Computed values

* Cs3Au2I in P4/mmm, tetragonal, S-for-I substitution, 1 in every 4 substituted: r2SCAN meta-GGA (remark: doubtful: the moment doesn't fit the electron count, so bands are partly filled on this k-mesh) net spin moment of the cell 0.870 μB, largest spin moment on one atom 0.422 μB
* Hg4ZnSeTe4 in I-4, tetragonal, Al-for-Hg substitution, 1 in every 12 substituted: DFT-LDA (remark: doubtful: it includes the strain energy of another functional's geometry) substitution energy -0.17 eV
* IrPdPtAgO6 in R3, rhombohedral: HSE06 hybrid DFT elastic constant C44 61.25 GPa, highest zone-centre vibration of the computed cell 620.7 cm⁻¹, energy of mixing from IrPt2AgO6 and IrPd2AgO6 in the R3 structure 20.08 meV/atom, Poisson's ratio (Hill average) 0.368, longitudinal speed of sound in a polycrystal 5.085 km/s, transverse speed of sound in a polycrystal 2.326 km/s
* GeBi2Sb2Te7 in P-3m1, trigonal, As-for-Te substitution (next to 3 Sb), 1 in every 21 substituted: rev-vdW-DF2 (remark: doubtful) substitution energy 0.67 eV
* Hf6FeNi in C2/m, neutral H interstitial, 32-atom cell, from the pure elements: HSE06 hybrid DFT (remark: doubtful: it includes the strain energy of another functional's geometry) defect formation energy -0.69 eV
* ZrFe5Ga7 in Cm, monoclinic, neutral Zr-on-Fe antisite (next to 4 Fe and 6 Ga), 26 atoms per supercell: r2SCAN meta-GGA mean outward shift of the defect site's first shell of neighbours 0.105 Å, largest shift of a host atom 0.259 Å
* ordered Cd0.5Zn0.5Te in C2, monoclinic, Ag-for-Cd substitution (site 2 of 3), 1 in every 9 substituted: SG4 calculated widest gap near the Fermi level 0.829 eV, calculated gap between filled and empty levels 0.000 eV
* W3RhB3 in Cmcm, neutral W vacancy (15-fold site), 42-atom cell: r2SCAN meta-GGA mean outward shift of the defect site's first shell of neighbours -0.042 Å, largest shift of a host atom 0.081 Å
* MgCd4Se2Te3 in R3m, rhombohedral: DFT-LDA hole mass (harmonic mean over directions) 0.199 m_e
* NbMo3Fe8 in P3m1, trigonal, Mn-for-Fe substitution (site 4 of 4), 1 in every 24 substituted: DFT (PBEsol) (remark: doubtful) lattice constant a 4.640 Å, lattice constant c 7.666 Å, mean distance from the doped site to its 12 nearest neighbours 2.523 Å, change in volume per atom 0.025 %
* Sn4GeS5Se5, 2D slab: DFT-LDA (remark: doubtful) electron affinity 5.91 eV
* CsAcS2 in R3m, rhombohedral: mBEEF mean electron mass 0.64 m_e
* CsRbBi2S4 in C2: r2SCAN meta-GGA (remark: doubtful) hole mass (harmonic mean over directions) 5.439 m_e
* MgLa2Ge2 in P4/mbm, tetragonal, neutral La self-interstitial, supercell size: 30 atoms, reference: pure elements: vdW-DF (remark: doubtful: it includes the strain energy of another functional's geometry) defect formation energy 3.07 eV
* Rb2Cs2Au8AsP3 in C222, orthorhombic: HSE06 hybrid DFT (remark: doubtful) refractive index at 589 nm 4.081
* TaPt in P4/nmm, tetragonal: SG4 density of states within about 0.4 eV of the Fermi level 0.497 states/eV per atom
* Y6PtZn5 in Cmmm, orthorhombic: DFT (PBEsol) (remark: without LO-TO splitting) top optical phonon 183 cm-1
* YAgCuIn in F-43m, cubic: PET-OMat-S (machine-learned potential) (remark: without LO-TO splitting) top optical phonon 163 cm-1
* TiTaMo2 in P4/mmm, tetragonal: BEEF-vdW density of states within about 0.4 eV of the Fermi level 1.221 states/eV per atom
* Y4Sb3Te in Cmmm, orthorhombic: r2SCAN meta-GGA density 5.912 g/cm³, mean distance to the nearest neighbour 3.078 Å, lattice constant a 8.769 Å, lattice constant b 12.40 Å, lattice constant c 4.385 Å, mean distance from Y to its 6 nearest neighbours 3.100 Å
* CoGa2(001) slab in Cmcm, orthorhombic, 22.4 Å thick film: PET-OMat-S (machine-learned potential) surface energy 1.22 J/m2
* trirutile NiTa2O6: BEEF-vdW largest spin moment on one atom 1.577 μB; vs expt.: ordered moment 1.6 μB (for Ni, 1.5 K, neutron powder diffraction)
* Rb3TaS2Se2 in Fmm2, orthorhombic, neutral Se vacancy defect, supercell size: 32 atoms, reference: pure elements: DFT (PBEsol) defect formation energy 3.88 eV
* TaWMo2 in Immm, orthorhombic: DFT (PBEsol) (remark: without LO-TO splitting) top optical phonon 243 cm-1
* Sc2Rh5GaB2 in P4/mbm, tetragonal, neutral Ga-on-Rh antisite (14-fold site), supercell size: 40 atoms, reference: pure elements: SevenNet-l3i5 (machine-learned potential) defect formation energy 1.31 eV
* Sc2C in P-3m1, trigonal, Mg-for-Sc substitution, 1 in every 18 substituted: r²SCAN+SOC substitution energy 0.97 eV
* 1T-PtS2 in P-3m1, Fe substituting for Pt, 11.1% Fe: r²SCAN+SOC (remark: doubtful: the moment doesn't fit the electron count, so bands are partly filled on this k-mesh) net spin moment of the cell 1.476 μB, largest spin moment on one atom 1.421 μB, largest orbital moment on one atom, in size 0.071 μB
* WMoIrRh in Pmmm, neutral Ir vacancy, 32-atom cell, from the pure elements: HSE06 hybrid DFT (remark: doubtful: it includes the strain energy of another functional's geometry) defect formation energy 4.71 eV
* ScFeSi in I4/mmm, tetragonal: DFT (PBEsol) lowest optical phonon at the zone centre (negative if imaginary) 184.2 cm⁻¹
* LaCo2 in Fd-3m, cubic, Al-for-Co substitution, 1 in every 16 substituted: SevenNet-l3i5 (machine-learned potential) substitution energy -0.70 eV
* LaIrAl in Pnma, (010) surface, 6.4 Å film: HSE06 hybrid DFT calculated band gap 0.00 eV
* ordered Ni2Ge0.75Si0.25 in Imm2, orthorhombic, neutral Ni vacancy defect (site 1 of 5), supercell size: 36 atoms, reference: pure elements: DFT (PBEsol) defect formation energy 0.08 eV